Computed values

Q: What does LDA give for Mo3Sb (Pm-3n) (compare: elements)?
A: The DFT-LDA atomic volume is 15.91 Å3/atom and the energy of formation ΔEf (DFT-LDA) is 0.069 eV atom⁻¹.

Task: estimate the LDA result for IrPd2Al2Bi (P4/nmm) (compare: mixture).
Answer: DFT-LDA atomic volume 16.50 Å3/atom and energy of formation ΔEf (DFT-LDA) -0.716 eV atom⁻¹

Q: What does LDA give for Ni2ZrSb (P63/mmc) (compare: mixture)?
A: The DFT-LDA atomic volume is 15.09 Å3/atom and the energy of formation ΔEf (DFT-LDA) is -0.633 eV atom⁻¹.

Task: estimate the LDA result for Ca3MgSe4 (Pm-3m) (compare: mixture).
Answer: DFT-LDA atomic volume 23.29 Å3/atom and energy of formation ΔEf (DFT-LDA) -1.871 eV atom⁻¹

Task: estimate the LDA result for Cr2SnF8 (P-1) (compare: mixture).
Answer: DFT-LDA atomic volume 12.61 Å3/atom, energy of formation ΔEf (DFT-LDA) -2.655 eV atom⁻¹ and highest LDA on-site magnetic moment 2.23 μB

Q: What does LDA give for Ti2C (P-3m1) (compare: mixture)?
A: The DFT-LDA atomic volume is 12.59 Å3/atom and the energy of formation ΔEf (DFT-LDA) is -0.653 eV atom⁻¹.

Q: What does LDA give for C54 titanium digermanide (compare: mixture)?
A: The DFT-LDA atomic volume is 15.08 Å3/atom and the energy of formation ΔEf (DFT-LDA) is -0.523 eV atom⁻¹.
As measured, it has a volume of 15.97 Å³/atom (diffraction).

Task: estimate the LDA result for DyFeSi (P4/nmm) (compare: mixture) (remark: 4f levels left out).
Answer: DFT-LDA atomic volume 16.50 Å3/atom and energy of formation ΔEf (DFT-LDA) -0.705 eV atom⁻¹